DFT results

According to optB88-vdW, the (010) surface of TaNbAu2 (Cmm2) (4.2 Å film) has a work function of 4.45 eV.

At the r²SCAN+D3(BJ) level, the (100) surface of LaPtInGa2 (P4/nmm) (6.6 Å film) shows a work function of 4.03 eV.

At the BEEF-vdW level, a (10-10) slab of PtNi3 (R-3m) (4.5-Å-thick slab) shows a density of states within about 0.2 eV of the Fermi level of 1.805 states/eV per atom, a spin polarisation near the Fermi level of -75.55 % and a largest spin moment on one atom of 0.854 μB.

At the HSE level, TaRu3 (Pm-3m) shows a volume of 14.3 Å³/atom.

According to BLYP, Mn substituting for Si in NiSi2 (Fm-3m) (1 in 16) (remark: doubtful: it includes the strain energy of another functional's geometry) has a substitution energy of -0.40 eV.

At the GGA-PBEsol level, a neutral O vacancy (next to 3 Al and 1 Cu) in CuInAl4O8 (F-43m) (28-atom cell, from the pure elements) shows a defect formation energy of 4.99 eV.

At the HSE12s level, the Va_Pt[0] defect in PtAu7 (Fm-3m) (32 atoms/cell) shows a density of states within about 0.4 eV of the Fermi level of 0.234 states/eV per atom.

At the r²SCAN+rVV10 level, Zn substituting for Cu (9-fold site) in Sc3Cu4Sn2 (P31m) (1 in 12) shows a density of states within about 0.4 eV of the Fermi level of 0.512 states/eV per atom.

At the GGA-PBEsol level, a (010) slab of Pd2NiTe6 (C2/m) (4.0-Å-thick slab) shows a surface energy of 0.47 J/m2.

According to HSE, a (10-10) slab of La3Pt2NiSn3 (P-62m) (6.6-Å-thick slab) has a calculated band gap of 0.00 eV.

According to HSEsol, the Co_Pd defect in CaPdPtGe2 (I-4m2) (1 out of 5) has a density of states within about 0.4 eV of the Fermi level of 0.374 states/eV per atom, a spin polarisation near the Fermi level of 2.51 %, a net spin moment of the cell of 1.875 μB and a largest spin moment on one atom of 1.832 μB.

According to HSE, Pt2Ni2Cu2Al9 (P-3m1) has a density of states within about 0.4 eV of the Fermi level of 0.172 states/eV per atom.

According to optB86b-vdW, the (110) surface of YRhPdZn (F-43m) (11.4 Å film) has a work function of 3.83 eV.

According to HSE, CuGaGe3 (P3121) (remark: doubtful: it includes the strain energy of another functional's geometry) has an energy of formation of 0.22 eV/atom.

According to GGA-PBEsol, Li2SeO4 (lithium selenate) (P4122) has an elastic constant C44 of 66.16 GPa, a highest zone-centre vibration of the computed cell of 789.4 cm⁻¹, a Poisson's ratio (Hill average) of 0.263, a longitudinal speed of sound in a polycrystal of 6.118 km/s, a transverse speed of sound in a polycrystal of 3.468 km/s and an elastic Debye temperature of 537.3 K.

According to MACE-MPA-0 (machine-learned potential), a (110) slab of Ta3MnRu2 (P4/mmm) (8.6-Å-thick slab) has a surface energy of 2.16 J/m2.

At the r²SCAN+D3(BJ) level, the Nb_Sn defect in ZnSnSb2 (zinc tin antimonide) (I-42d) (1 out of 8) (remark: doubtful) shows a substitution energy of 1.66 eV.

According to r²SCAN, the Ga_Co defect in MnCoPtZn (F-43m) (1 out of 8) (remark: doubtful) has a net spin moment of the cell of 40.14 μB.

According to GW (G0W0 from r²SCAN), a freestanding sheet of H2Cd2O3 has a calculated widest gap near the Fermi level of 2.902 eV and a calculated gap between filled and empty levels of 2.902 eV.

According to DD-r²SCANH, the La_Sr defect in antiferrodistortive strontium titanium oxide (1 out of 8) has a calculated widest gap near the Fermi level of 3.490 eV and a calculated gap between filled and empty levels of 0.000 eV. Measurements on undoped SrTiO3 (perovskite, I4/mcm) find a band gap of 3.22 eV (single crystal, 8 K, photoluminescence).

According to SG4, the Va_Ti[0] defect (15-fold site) in Ti3Fe (Cmcm) (24 atoms/cell) has a density of states within about 0.4 eV of the Fermi level of 1.287 states/eV per atom.

At the GGA-PBEsol level, the (001) surface of Mg2YNi (Cmcm) (12.3 Å film) shows a work function of 3.25 eV.

At the SCAN level, the (010) surface of SnSi8C (Cm) (5.6 Å film) (remark: doubtful: it includes the strain energy of another functional's geometry) shows a surface energy of 1.32 J/m2.

According to GGA-PBEsol, the Hg_Al defect (site 2 of 2) in CaAl2O4 (monocalcium aluminate) (P21/m) (1 out of 16) has a calculated widest gap near the Fermi level of 3.232 eV and a calculated gap between filled and empty levels of 0.434 eV.